First-principles data

compound & symmetry & case & method & remark & result & expt. \\
\hline
KMgNiO6I & P312 & +3.6% biaxial strain in the (0001) plane & r²SCAN & - & average volume per atom 16 Å^3/atom & - \\
PtLa & Cmcm & in the ZrPt lattice & GGA-PBEsol & - & average DOS within approximately ±0.2 eV of the Fermi level 0.573 states/eV per atom; Fermi-surface average of v_F 6.225 10⁵ m/s; direction-averaged Drude plasma frequency 6.204 eV; ⟨ρλ⟩ (orientational average) 9.142 10⁻¹⁶ Ω m² & - \\
Ta₂O₅ & Pmmn & at 6 GPa & GGA-PBE & - & dilatation ΔV/V -2.746 % & - \\
ordered Hf₀.₁₂₅Ti₀.₈₇₅Si & Pmmm & - & vdW-DF2 & - & E_form -0.2 eV atom⁻¹ & - \\
Heusler Rh2CuSn & Fm-3m & +3.6% biaxial strain in the (001) plane & GGA-PBEsol & without LO-TO splitting & highest-frequency Γ mode without LO–TO splitting 202 1/cm & - \\
GaAlBAs3 & C2221 & - & MACE-MPA-0 (machine-learned potential) & - & average volume per atom 20 Å^3/atom & - \\
ordered In₀.₅Ga₁.₅O₃ & Cm & - & HSE06@PBE & - & calculated smallest valence-to-conduction band gap at the same k-point 3.635 eV & In0.5Ga1.5O3 (alloy, monoclinic beta-Ga2O3 type (dominant), C2/m): band gap = 4.55 eV (film) \\
NiPTe₃ & C2/m & - & rev-vdW-DF2 & - & E_form 0.0 eV atom⁻¹ & - \\